{"formula": "MgPb3S3Se", "sg": "R3m", "case": "neutral Mg-on-Pb antisite (site 1 of 3), 32-atom cell", "xc": "r2SCAN", "calculated largest spacing between adjacent energy levels near the Fermi level [eV]": 0.844, "calculated ε(lowest unoccupied) − ε(highest occupied) [eV]": 0.844}
{"formula": "phenacite-type germanium nitride", "xc": "HSE06", "calculated largest spacing between adjacent energy levels near the Fermi level [eV]": 3.750, "calculated ε(lowest unoccupied) − ε(highest occupied) [eV]": 3.750}
{"formula": "MnTa2F12", "case": "neutral F vacancy (site 6 of 6) in a sheet, 30-atom cell", "xc": "HSEsol", "calculated largest spacing between adjacent energy levels near the Fermi level [eV]": 2.769, "calculated ε(lowest unoccupied) − ε(highest occupied) [eV]": 2.769, "total spin moment m_s of the cell [μB]": 11, "maximum site-projected spin moment [μB]": 4.656}
{"formula": "magnesium hafnate", "sg": "R3̄", "case": "neutral vacancy on the hafnium sublattice (V_Hf), supercell size: 40 atoms", "xc": "M11", "calculated largest spacing between adjacent energy levels near the Fermi level [eV]": 3.765, "calculated ε(lowest unoccupied) − ε(highest occupied) [eV]": 0.000, "total spin moment m_s of the cell [μB]": 4, "maximum site-projected spin moment [μB]": 0.693}
{"formula": "Bi4Ta2O11", "sg": "P-1", "xc": "HSE06", "calculated largest spacing between adjacent energy levels near the Fermi level [eV]": 4.126, "calculated ε(lowest unoccupied) − ε(highest occupied) [eV]": 4.126}
{"formula": "intermetallic Sr₄HgPb₂", "sg": "R3̄m", "xc": "r2SCAN+rVV10", "calculated largest spacing between adjacent energy levels near the Fermi level [eV]": 0.243, "calculated ε(lowest unoccupied) − ε(highest occupied) [eV]": 0.243}
{"formula": "ferric chloride", "sg": "P1", "experiment": "FeCl3 (R-3): ordered moment 4.3 μB (for Fe, 4.2 K, neutron diffraction)", "xc": "HSEsol", "calculated largest spacing between adjacent energy levels near the Fermi level [eV]": 3.211, "calculated ε(lowest unoccupied) − ε(highest occupied) [eV]": 3.211, "maximum site-projected spin moment [μB]": 3.940}
{"formula": "ordered Cd₀.₂₅Hg₀.₇₅Te", "sg": "Pmn2₁", "case": "silver substitutional on mercury (Ag_Hg) (site 2 of 2), 1 in every 12 substituted", "xc": "HSE06", "calculated largest spacing between adjacent energy levels near the Fermi level [eV]": 0.412, "calculated ε(lowest unoccupied) − ε(highest occupied) [eV]": 0.000}
{"formula": "Ca6Sn2O", "sg": "Fm-3m", "case": "neutral O vacancy, 36-atom cell", "xc": "HSE06", "calculated largest spacing between adjacent energy levels near the Fermi level [eV]": 0.637, "calculated ε(lowest unoccupied) − ε(highest occupied) [eV]": 0.637}
{"formula": "SrCa5Se6", "sg": "C2/m", "xc": "DD-r2SCANH", "calculated largest spacing between adjacent energy levels near the Fermi level [eV]": 3.685, "calculated ε(lowest unoccupied) − ε(highest occupied) [eV]": 3.685}
{"formula": "Sc₃Cd₂InO₈ (scandium cadmium indium oxide)", "sg": "Cm", "xc": "mBJ", "calculated largest spacing between adjacent energy levels near the Fermi level [eV]": 3.444, "calculated ε(lowest unoccupied) − ε(highest occupied) [eV]": 3.444}
{"formula": "BaHSI", "sg": "P6₃mc", "xc": "r2SCAN", "calculated largest spacing between adjacent energy levels near the Fermi level [eV]": 4.260, "calculated ε(lowest unoccupied) − ε(highest occupied) [eV]": 4.260}
{"formula": "InAl₂PAs₂", "sg": "P3m1", "case": "neutral antisite arsenic on the indium sublattice (As_In) (next to 3 As and 1 P), supercell size: 48 atoms", "xc": "HSE06", "calculated largest spacing between adjacent energy levels near the Fermi level [eV]": 0.930, "calculated ε(lowest unoccupied) − ε(highest occupied) [eV]": 0.930}
{"formula": "aluminate sodalite Cd₄Al₆O₁₂Te", "case": "lead substitutional on aluminum (Pb_Al), 1 in every 12 substituted", "xc": "HSE06", "calculated largest spacing between adjacent energy levels near the Fermi level [eV]": 1.645, "calculated ε(lowest unoccupied) − ε(highest occupied) [eV]": 0.994, "total spin moment m_s of the cell [μB]": 1, "maximum site-projected spin moment [μB]": 0.150}
{"formula": "Pb₅S₂Se₂Te", "sg": "Cm", "xc": "vdW-DF2", "calculated largest spacing between adjacent energy levels near the Fermi level [eV]": 0.645, "calculated ε(lowest unoccupied) − ε(highest occupied) [eV]": 0.645}
{"formula": "reidite (zirconium silicate)", "sg": "I4₁/a", "case": "iridium substitutional on silicon (Ir_Si), 12.5% Ir doping", "experiment": "undoped ZrSiO4 (body-centred tetragonal, I41/amd): band gap 6.5 eV (approximate experimental value)", "xc": "PBEsol", "calculated largest spacing between adjacent energy levels near the Fermi level [eV]": 1.440, "calculated ε(lowest unoccupied) − ε(highest occupied) [eV]": 0.000}
{"formula": "InGa6AlN8", "sg": "F-43m", "xc": "rSCAN", "calculated largest spacing between adjacent energy levels near the Fermi level [eV]": 1.977, "calculated ε(lowest unoccupied) − ε(highest occupied) [eV]": 1.977}
{"formula": "M-yttrium tantalate", "experiment": "band gap 5.0 eV (transmittance)", "xc": "HSE06", "calculated largest spacing between adjacent energy levels near the Fermi level [eV]": 5.563, "calculated ε(lowest unoccupied) − ε(highest occupied) [eV]": 5.563}
{"formula": "periclase (magnesium oxide)", "case": "strontium substitutional on magnesium (Sr_Mg), 1 in every 27 substituted", "experiment": "undoped MgO (rock salt, Fm-3m): band gap 7.83 eV", "xc": "HSE06", "calculated largest spacing between adjacent energy levels near the Fermi level [eV]": 6.274, "calculated ε(lowest unoccupied) − ε(highest occupied) [eV]": 6.274}
{"formula": "Rb₂MnCl₆ (rubidium manganese chloride)", "sg": "Fm3̄m", "case": "oxygen substitutional on chlorine (O_Cl), 1 in every 24 substituted", "xc": "HLE16", "remark": "doubtful", "calculated largest spacing between adjacent energy levels near the Fermi level [eV]": 0.986, "calculated ε(lowest unoccupied) − ε(highest occupied) [eV]": 0.000}
{"formula": "SrAlSiN₃", "sg": "P2₁", "case": "neutral antisite aluminum on the strontium sublattice (Al_Sr), supercell size: 48 atoms", "xc": "mBJ", "calculated largest spacing between adjacent energy levels near the Fermi level [eV]": 2.708, "calculated ε(lowest unoccupied) − ε(highest occupied) [eV]": 2.708}
{"formula": "chalcopyrite CuBSe2", "sg": "I-42d", "xc": "optB86b-vdW+U", "calculated largest spacing between adjacent energy levels near the Fermi level [eV]": 1.825, "calculated ε(lowest unoccupied) − ε(highest occupied) [eV]": 1.825}
{"formula": "Tl₂ZrSe₃ (thallium zirconium selenide)", "sg": "P2₁/m", "case": "neutral vacancy on the selenium sublattice (V_Se) (3-fold site), supercell size: 24 atoms", "xc": "HSE03", "calculated largest spacing between adjacent energy levels near the Fermi level [eV]": 1.145, "calculated ε(lowest unoccupied) − ε(highest occupied) [eV]": 0.290}
{"formula": "In2AlAs3", "sg": "P63mc", "case": "neutral As-on-In antisite (site 2 of 2), 36-atom cell", "xc": "r2SCAN+D3(BJ)", "calculated largest spacing between adjacent energy levels near the Fermi level [eV]": 0.547, "calculated ε(lowest unoccupied) − ε(highest occupied) [eV]": 0.547}